First-principles data

With r²SCAN+rVV10, we obtain for MnSnSe4 (P2/m) (spins parallel) a mean density of states in a window of roughly ±0.4 eV centred on E_F of 0.241 states/eV per atom, a spin polarisation of the electronic states near the Fermi level of 36.74 % and a largest local magnetic moment (spin contribution) of 3.344 μB.

Calculations on PtNi2Al3 (#123) (on the lattice of MnNi2Al3) with LAK yield a mean density of states in a window of roughly ±0.4 eV centred on E_F of 0.403 states/eV per atom.

With MN15-L, we obtain for VCrB2 (#8) a mean density of states in a window of roughly ±0.4 eV centred on E_F of 0.494 states/eV per atom.

With WC, we obtain for YRuO3 (#62) a mean density of states in a window of roughly ±0.4 eV centred on E_F of 0.625 states/eV per atom, a spin polarisation of the electronic states near the Fermi level of -24.73 % and a largest local magnetic moment (spin contribution) of 0.564 μB. When it is measured, the ordered moment is 0.33 μB (for Ru, 1.7 K, neutron powder diffraction).

With PBEsol, we obtain for Cu2CdGeTe4 (#1) a mean density of states in a window of roughly ±0.4 eV centred on E_F of 0.366 states/eV per atom and a ΔE vs. I-42m order of 49.09 meV atom⁻¹.

Calculations on CuBi2PbO6 (#146) with PBEsol yield a mean density of states in a window of roughly ±0.4 eV centred on E_F of 0.402 states/eV per atom.

Calculations on VTeS (#10) (no spin) with HSE06+D3(BJ) yield a mean density of states in a window of roughly ±0.4 eV centred on E_F of 0.371 states/eV per atom and an energy relative to the ferromagnetically initialized configuration of 251.5 meV per V atom.

Calculations on GdCu2O4 (I41/a) with HISS yield a mean density of states in a window of roughly ±0.4 eV centred on E_F of 0.117 states/eV per atom, a spin polarisation of the electronic states near the Fermi level of 100 % and a largest local magnetic moment (spin contribution) of 6.965 μB.

Calculations on Cu2Sn2Te3 (P21/c) (at 4 GPa) with rev-vdW-DF2 yield a mean density of states in a window of roughly ±0.4 eV centred on E_F of 0.323 states/eV per atom.

With PBEsol, we obtain for Y6AlN7 (I4/mmm) (on the lattice of Sc6AlN7) a mean density of states in a window of roughly ±0.4 eV centred on E_F of 0.115 states/eV per atom.

With rMS-RPBEl, we obtain for HfMo3S6Te2 (#156) a mean density of states in a window of roughly ±0.4 eV centred on E_F of 0.177 states/eV per atom.

Calculations on Ba4ZrAgO8 (#65) with PBEsol yield a mean density of states in a window of roughly ±0.4 eV centred on E_F of 0.177 states/eV per atom.

With PBEsol, we obtain for Sr3Ag2Zn2Sb4 (#164) (+2.25% shear strain between [1-100] and [0001]) a mean density of states in a window of roughly ±0.4 eV centred on E_F of 0.114 states/eV per atom, a ΔE vs. the undeformed cell of 0.704 meV atom⁻¹ and a tangential stress of 0.336 GPa.

With rVV10, we obtain for Ti2ZrMoS8 (#10) a mean density of states in a window of roughly ±0.4 eV centred on E_F of 0.421 states/eV per atom, a spin polarisation of the electronic states near the Fermi level of 6.40 % and a largest local magnetic moment (spin contribution) of 0.566 μB.

With rSCAN, we obtain for Hf3Zr2WN6 (#156) a mean density of states in a window of roughly ±0.4 eV centred on E_F of 0.350 states/eV per atom.

Calculations on CoPt2 (#71) (spins up-down-up-down) with LDA yield a mean density of states in a window of roughly ±0.4 eV centred on E_F of 1.408 states/eV per atom, a largest local magnetic moment (spin contribution) of 1.744 μB and an E − E(parallel-spin start) of 49.12 meV per Co atom.

With vdW-DF2, we obtain for Rh2O3(II)-type diiron trioxide a mean density of states in a window of roughly ±0.4 eV centred on E_F of 1.255 states/eV per atom, a spin polarisation of the electronic states near the Fermi level of -22.27 % and a largest local magnetic moment (spin contribution) of 3.487 μB. In the lab, Fe2O3 (α, R-3c) shows an ordered moment of 4.9 μB (for Fe).

Calculations on Ca2GaTe4 (#11) (on the lattice of Ba2GaTe4) with HSE06 yield a mean density of states in a window of roughly ±0.4 eV centred on E_F of 0.053 states/eV per atom.

With rev-vdW-DF2, we obtain for Nb2PtAl3 (P63/mmc) (on the lattice of Nb2NiAl3) a mean density of states in a window of roughly ±0.4 eV centred on E_F of 0.391 states/eV per atom.

With r2SCAN, we obtain for NaBa3Ta2O9 (P-3m1) (+5.4% shear strain between [1-100] and [11-20]) a mean density of states in a window of roughly ±0.4 eV centred on E_F of 0.637 states/eV per atom, a ΔE vs. the undeformed cell of 8.263 meV atom⁻¹ and a tangential stress of 3.366 GPa.

With HSE06, we obtain for La2Fe17 (#166) (+2% biaxial strain in the (0001) plane, other dimensions held) a mean density of states in a window of roughly ±0.4 eV centred on E_F of 0.431 states/eV per atom, a spin polarisation of the electronic states near the Fermi level of -40.48 % and a largest local magnetic moment (spin contribution) of 3.077 μB.

Calculations on VMoWReSe8 (Pmm2) with LDA yield a mean density of states in a window of roughly ±0.4 eV centred on E_F of 0.423 states/eV per atom.

Calculations on Pt2S3Te (#12) with rev-vdW-DF2 yield a mean density of states in a window of roughly ±0.4 eV centred on E_F of 0.207 states/eV per atom and a ΔE vs. Pm order of 5.617 meV atom⁻¹.

Calculations on Ba2Cr4As4N (#47) (no spin) with r2SCAN yield a mean density of states in a window of roughly ±0.4 eV centred on E_F of 0.861 states/eV per atom and a ΔE vs. ferromagnetic start of 719.7 meV per Cr atom.

Calculations on PdSiTe (#29) (+1% biaxial strain in the (100) plane) with PBEsol (remark: doubtful: the average over energy may be far from the value at the Fermi level itself, and can even change the other way) yield a mean density of states in a window of roughly ±0.4 eV centred on E_F of 0.210 states/eV per atom.

With optB86b-vdW, we obtain for NbIrGe (P-42m) a mean density of states in a window of roughly ±0.4 eV centred on E_F of 0.310 states/eV per atom.

With r2SCAN, we obtain for Hf3Zr2TiAu6 (#35) a mean density of states in a window of roughly ±0.4 eV centred on E_F of 0.487 states/eV per atom.

With PBEsol, we obtain for MgCu2Zn3O6 (P31m) a mean density of states in a window of roughly ±0.4 eV centred on E_F of 0.532 states/eV per atom, a spin polarisation of the electronic states near the Fermi level of -46.55 %, an isotropic shear modulus μ (Hill approximation) of 27.54 GPa, a Hill Young's modulus E_H of 77.55 GPa, a stiffness matrix element C11 of 177.8 GPa and a stiffness matrix element C12 of 121.1 GPa.

Calculations on Co5Al7 (#38) (+1.5% shear strain between [100] and [010]) with HISS (remark: doubtful: the cells may be in different spin or electronic states, so their differences needn't come from the stated change) yield a mean density of states in a window of roughly ±0.4 eV centred on E_F of 0.225 states/eV per atom, a spin polarisation of the electronic states near the Fermi level of -13.14 % and a largest local magnetic moment (spin contribution) of 1.613 μB.

Calculations on In6PBi2Sb3 (#8) (+1% uniaxial strain along [001]) with rev-vdW-DF2 yield a mean density of states in a window of roughly ±0.4 eV centred on E_F of 0.111 states/eV per atom.

Calculations on MnAuSe4 (#10) (spins up-up-down) with LDA yield a mean density of states in a window of roughly ±0.4 eV centred on E_F of 0.511 states/eV per atom, a spin polarisation of the electronic states near the Fermi level of -12.13 %, a largest local magnetic moment (spin contribution) of 2.053 μB and a relative total energy (ferromagnetic start = 0) of 65.22 meV per Mn atom.

With rVV10, we obtain for MnNb2S4Se2 (P3m1) (spins alternating (10-10) planes) a mean density of states in a window of roughly ±0.4 eV centred on E_F of 0.559 states/eV per atom, a largest local magnetic moment (spin contribution) of 2.530 μB and a ΔE vs. FM start of -172.0 meV per Mn atom.